Computed values

| Formula | Space group | Case | Theory | Result | lab value |
|---|---|---|---|---|---|
| Ca2ZnSnN | P4/mmm | lattice fixed to that of Ca2MgSnN | DFT (PBEsol) | DOS within ~0.2 eV of EF 0.574 states/eV per atom; free-carrier plasma energy averaged over all directions 3.880 eV; intraband plasma energy for polarisation parallel to the basal plane 3.017 eV; ωp ∥ c 5.192 eV; directionally averaged resistivity–mean free path product 16.37 10⁻¹⁶ Ω m²; (ρλ)_ab 22.42 10⁻¹⁶ Ω m² | - |
| Ti3Ag5 | Amm2 | - | WC | formation enthalpy 0.1 eV/atom | - |
| LaCdSi | P6_3/mmc | - | DFT (r2SCAN) | volume per atom 25 Å³ per atom | - |
| LiInZrSe3 | P2_1/m | - | PET-OMat-S (machine-learned potential) | K0 27 GPa | - |
| WC-type ruthenium monoboride | - | - | SCAN | DOS within ~0.2 eV of EF 0.240 states/eV per atom; ⟨vF⟩ 7.403 10⁵ m/s | - |
| BaCu2GeS4 | P3_121 | +0.8% isotropic strain within the (0001) plane | hybrid DFT (HSE06) | calculated Eg^dir 2.381 eV | unstrained BaCu2GeS4 (P3121): band gap = 2.49 eV (UV-vis diffuse reflectance) |
| Li6AgAuO2 | P-6m2 | - | LAK | average electron effective mass 0.38 mₑ | - |
| HfSn2S2Se4 | P3m1 | - | r2SCAN+rVV10 | formation enthalpy -0.9 eV/atom | - |